When zirconium germanate (No. 65) is calculated with PET-OMAD-S (machine-learned potential), the volume is 11.1 Å³/atom. As measured, ZrGeO4 (I41/a) has a volume of 10.41 Å³/atom (diffraction).
When magnesium silicide (No. 129) is calculated with WC, the density of states within about 0.2 eV of the Fermi level is 0.289 states/eV per atom.
We ran MACE-MPA-0 (machine-learned potential) on MnFe₂Co (No. 166) and found that its elastic constant C44 is 48.68 GPa, its Poisson's ratio (Hill average) is 0.343, its longitudinal speed of sound in a polycrystal is 4.869 km/s, its transverse speed of sound in a polycrystal is 2.379 km/s and its elastic Debye temperature is 356.0 K.
When LiRuF₆ (No. 148) is calculated with SevenNet-l3i5 (machine-learned potential), the lowest optical phonon at the zone centre (negative if imaginary) is 33.84 cm⁻¹.
When SrZrSi2O7 (C2) (-1% biaxial strain in the (001) plane) is calculated with PET-OMAD-S (machine-learned potential), the energy relative to the unstrained cell is 1.552 meV/atom and the mean in-plane stress, positive in tension is -1.930 GPa.
We ran vdW-DF-cx+U on AlGaTa₂O₈ (No. 8) (remark: doubtful) and found that its hole mass (harmonic mean over directions) is 2.885 m_e.
When Sr₂Cu₂MgO₂S₂ (No. 139) is calculated with OFR2 (remark: doubtful), the hole mass (harmonic mean over directions) is 0.843 m_e.
When Re₂CoGa (No. 216) is calculated with LDA (remark: doubtful: it includes the strain energy of another functional's geometry), the formation energy is 0.16 eV/atom.
When CaLaPdGa (F-43m) is calculated with HSEsol, the bulk modulus is 61 GPa.
When ordered Zr₀.₅Ti₀.₅C (No. 59) is calculated with PBEsol, the bulk modulus is 247 GPa.
When Ca₄Au₄Sb₃As (No. 44) is calculated with PBEsol, the lowest optical phonon at the zone centre (negative if imaginary) is -53.32 cm⁻¹.
We ran PET-MAD-S 1.6 (machine-learned potential) on TiMo₂Si₂C₅ (No. 156) and found that its volume is 11.8 Å³/atom.